Formula	Symmetry	System	Method	Result	observed
face-centered tetragonal indium	-	-	PBE	density 7.038 g/cm³; mean distance to the nearest neighbour 3.344 Å	density = 7.31 g/cm³ (face-centred tetragonal, 293 K)
YAuZn4	P6/mmm, no. 191	(11-20) facet, 4.4 Å thin film	PET-OMAD-S (machine-learned potential)	surface energy 1.09 J/m2	-
Ga4AlN3P2	R3m, no. 160	(11-20) facet, 5.1 Å thin film	LDA	electron affinity 4.53 eV	-
ordered PtGe0.5Si0.5	Pm, no. 6	-	r²SCAN	density of states within about 0.4 eV of the Fermi level 0.251 states/eV per atom	-
MgZnO2	R3m	Fe substituting for Zn, under +3% of biaxial strain in the (0001) plane ({111} on the underlying cubic axes), 1 in 7	PBE	lattice constant a 3.369 Å; lattice constant c 15.61 Å; mean distance from the doped site to its 4 nearest neighbours 2.013 Å; change in volume per atom 0.113 %	-
Ni2GeNb	Pmmn	(100) surface, 8.0 Å film	PBE	mean distance to the nearest neighbour 2.456 Å; distance between the film's outermost nuclei 6.383 Å; shortest distance between two atoms 2.404 Å	-
Sn2GeSiO8	C2/m	-	LDA	theoretical band gap 1.78 eV	-
Pd2InSb	P4/mmm, no. 123	-	rSCAN	density of states within about 0.4 eV of the Fermi level 0.368 states/eV per atom	-
D03 Fe3Co	Fm-3m, no. 225	-	PBEsol	density 8.561 g/cm³; mean distance to the nearest neighbour 2.425 Å; lattice constant a 5.601 Å; mean distance from Fe to its 8 nearest neighbours 2.425 Å; mean distance from Co to its 8 nearest neighbours 2.425 Å	-
Zn (zinc)	Cmcm, no. 63	-	MACE-MPA-0 (machine-learned potential)	volume 15.2 Å³/atom	Zn (P63/mmc): volume = 15.21 Å³/atom (diffraction)
delta-CsPbI3	Pnma	(010) surface, 7.1 Å film	PBEsol	electron affinity 3.41 eV	-
BeO	P42/mnm	(001) surface, 4.0 Å film	HSEsol	theoretical smallest direct gap 6.361 eV	bulk BeO (wurtzite, P63mc): band gap = 10.6 eV
ordered Hf0.8Zr0.2C	R-3m, no. 166	tungsten substitutional on hafnium (site 1 of 2), 25% W doping	LDA	density of states within about 0.4 eV of the Fermi level 0.222 states/eV per atom	-
HfMoZrTi2N5	Cm, no. 8	-	PBEsol	formation energy -1.58 eV/atom	-
InGa5Al3Sb3As6	P31m, no. 157	-	PBEsol	formation energy -0.24 eV/atom	-
ordered Ta0.5Nb0.5C	P-6m2, no. 187	-	PET-OMat-S (machine-learned potential)	volume 13.3 Å³/atom	-